Simulation summary

tetragonal GeS2 (germanium disulfide) (space group P42/nmc, tetragonal); HSE06+D3; enthalpy of formation: -0.38 eV atom⁻¹ [experiment: GeS2 (phase not stated): formation enthalpy = -125.4 kJ/mol (298 K)]
monoclinic MgGeO3 (magnesium metagermanate) (space group P21/c, monoclinic); r²SCAN; enthalpy of formation: -2.35 eV atom⁻¹ [experiment: MgGeO3 (phase not stated): formation enthalpy = -1208.3 kJ/mol (298 K)]
Ba2MgIr4Ge4 (space group Cmcm); r²SCAN+rVV10; enthalpy of formation: -0.67 eV atom⁻¹
cubic Zr3Cu2O (space group P4132, cubic); r²SCAN+rVV10; enthalpy of formation: -0.99 eV atom⁻¹
alpha-quartz BeF2 (space group P3121); r²SCAN0; enthalpy of formation: -3.60 eV atom⁻¹ [experiment: formation enthalpy = -3.547 eV/atom (298 K, Kubaschewski thermochemical tables)]
tetragonal CuCd2GaTe4 (space group I-42m, tetragonal); r²SCAN; enthalpy of formation: -0.43 eV atom⁻¹
MgV4O10 (space group P-1); r²SCAN+U; enthalpy of formation: -2.50 eV atom⁻¹
orthorhombic neodymium cobaltite; r²SCAN; enthalpy of formation: -2.52 eV atom⁻¹